DFT results

Calculations on tetragonal MnNa<sub>2</sub>S<sub>4</sub>Sn [I-4] with LDA yield a computed band gap of 0.84 eV. Measurements on NaSn0.5Mn0.5S2 (alloy, trigonal, R-3m) find a band gap of 0.7 eV. Calculations on monoclinic Ba<sub>2</sub>LaNbO<sub>6</sub> [C2/m] ([100] axis strained uniaxially by +2%) with AM05 yield a lowest optical phonon at the zone centre (negative if imaginary) of 32.30 cm⁻¹. With PBEsol, we obtain for V2MoFe [Fm-3m] a density of states within about 0.2 eV of the Fermi level of 0.547 states/eV per atom, a shear modulus (Hill average) of 118.3 GPa, a Young's modulus (Hill average) of 306.5 GPa, an elastic constant C11 of 477.8 GPa, an elastic constant C12 of 134.8 GPa and an elastic constant C44 of 91.96 GPa. Calculations on MgScAu2 [Fm-3m] with PBEsol yield a phonon-limited resistivity at 300 K of 12.5 μΩ cm. Calculations on trigonal AgF<sub>6</sub>HfK [P312] with PBEsol yield a bulk modulus of 22 GPa. Calculations on orthorhombic H<sub>2</sub>INaS [Pmma] with r2SCAN yield a computed band gap of 4.43 eV. With r2SCAN, we obtain for Be2CdZn2S5 [R3m] (+1% biaxial strain in the (11-20) plane) a lowest optical phonon at the zone centre (negative if imaginary) of 43.64 cm⁻¹. Calculations on orthorhombic ordered In<sub>0.5</sub>Al<sub>0.5</sub>Se [Pnma] with PET-OMat-S (machine-learned potential) yield an energy of formation of -0.63 eV/atom. With r2SCAN+D3(BJ), we obtain for rhombohedral ordered In<sub>0.75</sub>Ga<sub>0.25</sub>Se<sub>0.5</sub>S<sub>0.5</sub> [R3m] (biaxial ε<sub>∥</sub> = +1%, (0001) plane) (remark: without LO-TO splitting) a top optical phonon of 285 cm-1. With PET-OMat-S+D3(BJ) (machine-learned potential), we obtain for ZnO [F-43m] (remark: without LO-TO splitting) a top optical phonon of 378 cm-1. In experiments on ZnO (P63mc), the highest zone-centre phonon is 552 cm⁻¹ (the silent B1 mode, at 10 K, by inelastic neutron scattering, on a single crystal). With HSE06, we obtain for AuIn3As2Te2 [P-4m2] (at 2 GPa) a volume of 29.8 Å³/atom. With HSE06, we obtain for AlGa3N3Sb [Cm] (remark: without LO-TO splitting) a top optical phonon of 886 cm-1. With PBEsol, we obtain for trigonal CsI<sub>3</sub>Tl<sub>2</sub> [P-3m1] an elastic Debye temperature of 97.22 K. With PBEsol, we obtain for trigonal AlAs<sub>2</sub>In<sub>2</sub>P [P3m1] a transverse speed of sound in a polycrystal of 2.599 km/s and an elastic Debye temperature of 293.6 K. Calculations on Mg2Hg2Se3Te [P3m1] (+1% biaxial strain in the (0001) plane) with HSE06 yield a computed smallest direct gap of 0.824 eV, an energy relative to the unstrained cell of 1.477 meV/atom and a mean in-plane stress, positive in tension of 0.792 GPa. Calculations on NaLi2Tl2Br5 [Cm] with PBEsol yield a volume of 27.7 Å³/atom. Calculations on orthorhombic TaW<sub>5</sub> [Cmmm] (at 6 GPa) with HSE06 yield a density of states within about 0.2 eV of the Fermi level of 0.264 states/eV per atom. Calculations on tetragonal AlIr<sub>3</sub>Si<sub>2</sub> [P4/mmm] with HSE06 yield a density of states within about 0.2 eV of the Fermi level of 0.220 states/eV per atom. With r2SCAN, we obtain for cubic AuCo<sub>4</sub>Ti [F-43m] (remark: doubtful) an energy of formation of -0.16 eV/atom. With r2SCAN, we obtain for tetragonal AsB<sub>2</sub>In<sub>2</sub>P<sub>3</sub> [P-4m2] a volume of 18.4 Å³/atom. Calculations on tetragonal C<sub>2</sub>CrMoTaV [P4mm] ([110] axis strained uniaxially by +2%) with r2SCAN yield a lowest optical phonon at the zone centre (negative if imaginary) of 139.7 cm⁻¹. Calculations on tetragonal ordered Mg<sub>0.8</sub>Zn<sub>0.2</sub>S [I-4m2] with PBEsol yield an elastic constant C13 of 53.45 GPa, an elastic constant C33 of 78.81 GPa, an elastic constant C44 of 29.03 GPa, a Poisson's ratio (Hill average) of 0.350, a longitudinal speed of sound in a polycrystal of 6.004 km/s and a transverse speed of sound in a polycrystal of 2.881 km/s. Calculations on rhombohedral F<sub>2</sub>FrK [R-3m] with HSE06 yield a computed band gap of 6.91 eV. Calculations on rhombohedral ordered In<sub>0.8</sub>Ga<sub>0.2</sub>P<sub>0.8</sub>Sb<sub>0.2</sub> [R3m] with PBEsol (remark: without LO-TO splitting) yield a top optical phonon of 343 cm-1.